Computed values

With PET-OMat-S (machine-learned potential), we obtain for P3 Sb1 Y4 [Cmmm] a mean atomic volume of 24.5 Å3/atom. Calculations on Au1 Br1 Cl1 I1 Na4 [P2/m] (-0.8% uniaxial strain along [001]) with MACE-MPA-0 (machine-learned potential) yield a mean atomic volume of 28.4 Å3/atom. Calculations on antiperovskite Mg3NAs [Pm-3m] with PBEsol0 yield a mean atomic volume of 14.6 Å3/atom. With LDA, we obtain for Ca2 Cl1 P1 [R$\bar{3}$m] a mean atomic volume of 23.3 Å3/atom. With PBEsol, we obtain for As1 Na1 Se2 [R3m] a mean atomic volume of 22.9 Å3/atom. Experimentally, As1 Na1 Se2 (Pc) has a volume of 25.47 Å³/atom (100 K, diffraction). With r2SCAN, we obtain for Bi1 Mn2 O6 Y1 [R3] a mean atomic volume of 11.8 Å3/atom. Calculations on Na (sodium) [Im$\bar{3}$m] (-2.25% biaxial strain in the (111) plane) with EAM (force field) yield a mean atomic volume of 38.2 Å3/atom. In the lab, unstrained Na (Im-3m) shows a volume of 37.71 Å³/atom (5 K, diffraction). With mBEEF, we obtain for Mo1 Ni2 Pt2 [C2/m] a mean atomic volume of 13.0 Å3/atom. Calculations on Lu1 S4 Ta1 [C2/c] (+1.5% uniaxial strain along [001]) with optB88-vdW yield a mean atomic volume of 21.0 Å3/atom. With PET-OMat-S (machine-learned potential), we obtain for HfTiW [Imma] a mean atomic volume of 18.4 Å3/atom. With N12, we obtain for As3 In6 N1 P2 [P3m1] a mean atomic volume of 24.8 Å3/atom. Calculations on Cs1 Na1 O4 Os1 [I$\bar{4}$] with PBEsol yield a mean atomic volume of 23.0 Å3/atom.